Simulation summary

formula  space group  case  experiment  method  remark  result
PbB<sub>2</sub>HfO<sub>6</sub>  No. 148  -  -  r2SCAN meta-GGA  -  mean electron effective mass 0.70 m_e
InCaI<sub>3</sub>  No. 63  -  -  HSE06 hybrid DFT  -  calculated band gap 3.64 eV
NaRuF6  R-3, rhombohedral  -1% biaxial strain in the (0001) plane  -  DFT (PBEsol)  doubtful: it relaxed to a cell whose proportions differ from the given one's by over 8%  volume 16.4 Å³/atom
H<sub>5</sub>NBr<sub>2</sub>  No. 44  on the lattice of H5NCl2  -  r2SCAN+D3(BJ)  -  calculated band gap 5.34 eV
Na<sub>4</sub>FrBr<sub>5</sub>  No. 71  -  -  PET-MAD-S 1.6 (machine-learned potential)  -  volume 32.4 Å³/atom
Al<sub>3</sub>Cu<sub>2</sub>AgZr<sub>2</sub>Sc  No. 38  -  -  WC  -  density of states within about 0.2 eV of the Fermi level 0.539 states/eV per atom
Pd<sub>2</sub>CoSi<sub>6</sub>  No. 164  on the lattice of CoNi2Si6  -  HSE06 hybrid DFT  -  density of states within about 0.2 eV of the Fermi level 0.119 states/eV per atom
Cs2TaSI5  I4mm  -  -  r2SCAN meta-GGA  -  hole mass (harmonic mean over directions) 0.912 m_e
Ag2TeF6  R-3  -  -  rVV10  -  elastic constant C33 21.72 GPa; elastic constant C44 7.11 GPa; Poisson's ratio (Hill average) 0.385
In<sub>2</sub>Co<sub>6</sub>CN  No. 225  -  -  PBEsol+SOC  doubtful: it includes the strain energy of another functional's geometry  energy of mixing from Co3InN and Co3InC in the Pm-3m structure 15.08 meV/atom
lead (Pb)  No. 225  -  C44 = 14.4 GPa (single crystal, 293 K, ultrasonic), Poisson's ratio = 0.44 (fcc, 298 K), longitudinal speed of sound = 1960 m/s (bulk material), transverse speed of sound = 700 m/s (293 K), Debye temperature = 102 K (fcc, calorimetric, from low-temperature heat capacity)  r2SCAN meta-GGA  -  elastic constant C44 17.53 GPa; Poisson's ratio (Hill average) 0.381; longitudinal speed of sound in a polycrystal 2.328 km/s; transverse speed of sound in a polycrystal 1.022 km/s; elastic Debye temperature 109.2 K
Pd4Cu2InSn  Cmmm  -  -  LAK  -  calculated band gap 0.00 eV
In<sub>3</sub>Al<sub>2</sub>Ga<sub>2</sub>P<sub>7</sub>  No. 44  -  -  HSE06 hybrid DFT  -  calculated smallest direct gap 2.318 eV
silicon carbide (SiC)  No. 24  at 15 GPa  SiC (R3m) at ambient pressure: volume = 10.36 Å³/atom (diffraction)  DFT (PBEsol)  -  volume 10.1 Å³/atom
PbAgCl<sub>3</sub>  No. 6  -  -  HISS  -  calculated smallest direct gap 4.813 eV
Al<sub>2</sub>GaPSb<sub>2</sub>  No. 156  -  -  PET-OMAD-S (machine-learned potential)  -  shear modulus (Hill average) 29.74 GPa; Young's modulus (Hill average) 76.16 GPa; elastic constant C11 102.2 GPa; elastic constant C12 37.77 GPa; elastic constant C13 31.61 GPa; elastic constant C33 113.8 GPa
MoVSe2Te2  P3m1  -  -  DFT-LDA  -  calculated band gap 0.00 eV
ordered Co<sub>2</sub>Hf<sub>0.5</sub>Ti<sub>0.5</sub>Si<sub>2</sub>  No. 65  -  -  r2SCAN meta-GGA  -  phonon-limited resistivity at 300 K 16.5 μΩ cm
zinc germanate (Zn<sub>2</sub>GeO<sub>4</sub>)  No. 36  -  Zn2GeO4 (hexagonal, R-3): refractive index = 1.802 (at 589 nm, along c)  HSE06+BSE  -  refractive index at 589 nm with excitons 2.079
lead metastannate (PbSnO<sub>3</sub>)  No. 62  -  -  DFT-LDA  doubtful: it includes the strain energy of another functional's geometry  formation energy -1.69 eV/atom
GaLa<sub>2</sub>Si<sub>3</sub>  No. 25  on the lattice of Sr2GaSi3  -  HISS+SOC  -  density of states within about 0.2 eV of the Fermi level 0.492 states/eV per atom
Ag<sub>3</sub>SF<sub>2</sub>  No. 12  -  -  r2SCAN-L  -  density of states within about 0.4 eV of the Fermi level 0.305 states/eV per atom
Y<sub>2</sub>CBr<sub>2</sub>  No. 166  -  -  HSE06+D3  without LO-TO splitting  highest zone-center phonon frequency 523 cm-1
Bi<sub>2</sub>Se<sub>5</sub>  No. 12  -  -  rVV10  -  density of states within about 0.2 eV of the Fermi level 0.098 states/eV per atom